Calculated properties

HLE17 run on Se8 Sn3 Ta1 (No. 164), neutral Sn monovacancy (site 2 of 2), 36-atom cell finished: density of states within about 0.4 eV of the Fermi energy = 0.558 states/eV per atom
HISS run on Ta4 W1, (100) film, about 7 Å thick ({210} on the underlying cubic axes), with Nb for the outermost Ta finished: E_vac − EF = 4.0 eV
DFT-PBEsol run on CuAlSeS (Cc) finished: E_f = -0.7 eV per atom
DFT-PBEsol run on Ca1 P1 Ru2 Si1 (No. 42) finished: density of states within about 0.4 eV of the Fermi energy = 0.456 states/eV per atom
r2SCAN+rVV10 run on B2 C2 Ca1 (No. 140), In at the Ca position, 1 in 8 (remark: doubtful: it includes the strain energy of another functional's geometry) finished: substitutional energy = 4.6 eV
DFT-PBEsol run on P1 Pd1 Sr1 (No. 198), In at the Pd position, 1 in 8 finished: substitutional energy = 1.8 eV
DFT (r2SCAN) run on ordered Ga0.375Al0.625N (No. 6), Mg at the Al position (site 3 of 4), 1 in 10 finished: lattice parameter a = 5.071 angstrom, lattice parameter b = 6.305 angstrom, cell length c = 5.470 angstrom, average distance from the dopant site to its 4 nearest neighbors = 2.046 angstrom, volumetric strain based on volume per atom = 1.393 %
r2SCAN+D3(BJ) run on ordered Hf0.5Zr0.5STe (No. 12) finished: lattice parameter a = 14.34 angstrom, lattice parameter b = 3.793 angstrom, cell length c = 6.561 angstrom, density = 5.933 g/cm3, mean NN distance = 2.655 angstrom, conventional unit-cell parameter β = 112.5 deg
DFT-PBEsol run on SrPd4Si4 (I4/m) (remark: without LO-TO splitting) finished: ω_max(Γ) = 412 cm-1
DFT (r2SCAN) run on Co1 Ni1 Si2 (No. 4), (001) surface plane, 4.4 Å film finished: mean NN distance = 2.264 angstrom, slab thickness d between the centres of the outermost atoms = 2.800 angstrom, shortest interatomic contact = 2.244 angstrom
DFT (r2SCAN) run on In5 Lu3 (No. 65) finished: density of states within about 0.4 eV of the Fermi energy = 0.465 states/eV per atom
hybrid DFT (HSE06) run on Rh1 V7 (No. 139), (100) surface plane, 8.4 Å film finished: E_vac − EF = 4.7 eV
DFT-PBEsol run on Heusler MnRu2Ga (remark: not the ground state) finished: density of states within about 0.4 eV of the Fermi energy = 0.454 states/eV per atom, spin polarisation near the Fermi level = 57.71 %, largest atomic spin magnetic moment = 2.494 μB
hybrid DFT (HSE06) run on AgAlSe2 (P42/m), Si substituting for Al, 1 in 8 (remark: doubtful: it includes the strain energy of another functional's geometry) finished: substitutional energy = 3.0 eV
DFT (r2SCAN) run on Mg2YAu (F-43m), neutral Mg-on-Y antisite, 32-atom cell finished: average outward displacement of the defect's nearest neighbors = -0.139 angstrom, maximum change in position of a host atom = 0.210 angstrom
DFT-PBEsol run on Cu2 Ge1 Pd6 (No. 189), (10-10) surface plane, 12.5 Å film finished: γ_surf = 1.6 J/m^2
rev-vdW-DF2 run on Au2 Cu1 Sn4 (No. 12), (001) surface plane, 17.6 Å film finished: calculated bandgap energy = 0.0 eV
DFT (r2SCAN) run on Hg2 Mg1 S1 Se1 Te1 (No. 1) finished: calculated bandgap energy = 0.4 eV
hybrid DFT (HSE06) run on Ag1 Bi1 Se3 Sr1 (No. 11), (010) surface plane, 10.4 Å film finished: calculated minimum vertical band gap = 2.171 eV
DFT (r2SCAN) run on Bi1 N1 Sr3 (No. 194), O at the N position, 1 in 6 finished: calculated largest energy gap near the Fermi level = 0.844 eV, calculated energy separation between the highest filled and lowest empty states = 0.000 eV [measured: undoped Bi1 N1 Sr3 (Pm-3m): band gap 0.89 eV (powder, diffuse reflectance)]
WC run on Cu2 In1 Sn1 (No. 59), (100) surface plane, 8.1 Å film (remark: doubtful) finished: density of states within about 0.2 eV of the Fermi energy = 0.471 states/eV per atom
rev-vdW-DF2 run on Ni1 Ti3 (No. 223) finished: density of states within about 0.4 eV of the Fermi energy = 1.360 states/eV per atom
DFT (r2SCAN) run on ordered YTa0.5Nb0.5Si (No. 115), neutral Ta self-interstitial, 24-atom cell, from the pure elements finished: formation enthalpy = 4.6 eV
MACE-MPA-0 (machine-learned potential) run on Al2 Ga6 N7 P1 (No. 156) finished: E_f = -0.6 eV per atom
DFT (r2SCAN) run on BaCaZnS3 (Cmcm), neutral Ca interstitial, 36-atom cell finished: calculated largest energy gap near the Fermi level = 2.467 eV, calculated energy separation between the highest filled and lowest empty states = 0.000 eV
MACE-MPA-0 (machine-learned potential) run on B4 Ca1 V1 (No. 191), Ti at the vanadium position, 1 in 4 finished: substitutional energy = -1.1 eV
DFT (LDA) run on Cd1 Na2 O4 Ti1 (No. 82), (100) surface plane, 5.1 Å film finished: VBM depth below vacuum = 5.3 eV
DFT (r2SCAN) run on Cl2 Cu1 Li4 N1 (No. 71), (100) surface plane, 7.2 Å film finished: electron affinity (EA) = 2.7 eV
hybrid DFT (HSE06) run on BaIn (Cmcm), (001) surface, 11.0 Å film finished: E_vac − EF = 2.5 eV
hybrid DFT (HSE06) run on Ba1 P2 V2 (No. 139), Mo at the vanadium position, 1 in 10 finished: density of states within about 0.4 eV of the Fermi energy = 0.434 states/eV per atom
HISS+SOC run on In1 N1 O1 Zn1 (No. 26), (010) surface plane, 11.6 Å film finished: VBM depth below vacuum = 6.4 eV
rev-vdW-DF2 run on K2NiF4-type Ca2SiO4, Pb at the Si position, 1 in 5 (remark: doubtful: it includes the strain energy of another functional's geometry) finished: substitutional energy = 8.6 eV